Calculated properties

| Compound | Space group | System | Theory | Volume per atom [Å3/atom] | lab value |
|---|---|---|---|---|---|
| Co2ZrSi2 | I4/mmm | - | BEEF-vdW | 13.5 | - |
| wolframite-type MgWO4 | P2/c | - | r2SCAN+rVV10 | 10.8 | volume 11.00 Å³/atom (diffraction) |
| diindium trioxide (In₂O₃) | P-3m1 | - | PBEsol | 12.4 | In2O3 (R-3c): volume 12.61 Å³/atom (diffraction) |
| TaNb2SiGe | Pmc21 | 4 + 4 superlattice | PBEsol | 15.9 | - |
| CsNaZn2AsP | Pm | 2 + 2 superlattice | PET-OMat-S (machine-learned potential) | 26.2 | - |
| CaSn2Se3 | P-3m1 | - | LDA | 25.7 | - |
| WSiO₄ | I4₁md | - | r2SCAN | 9.5 | - |
| TaTiRu2 | Pccm | 2 + 2 superlattice | r2SCAN | 15.4 | - |
| ordered NbZr₀.₅Ti₀.₅Si₂ | Pm | - | PBEsol | 15.5 | - |
| B2 PdAl | Pm-3m | - | SevenNet-0 (machine-learned potential) | 14.6 | - |
| ordered Ta₀.₅Nb₀.₅Al₃ | P4/nmm | superlattice with 2/2 periodicity | HSE06 | 15.7 | - |
| TaCoPtAl | Pmma | - | PBEsol | 14.1 | - |
| Nb₂CoIrSi₂ | P-4m2 | superlattice with 2/2 periodicity | r2SCAN | 16.0 | - |
| TaPd | P4/nmm | - | r2SCAN | 16.4 | - |
| A15 Ta₃Au | - | - | HISS | 17.7 | volume 17.78 Å³/atom (diffraction) |
| BeCu2SiSe4 | Amm2 | - | PBEsol | 19.5 | - |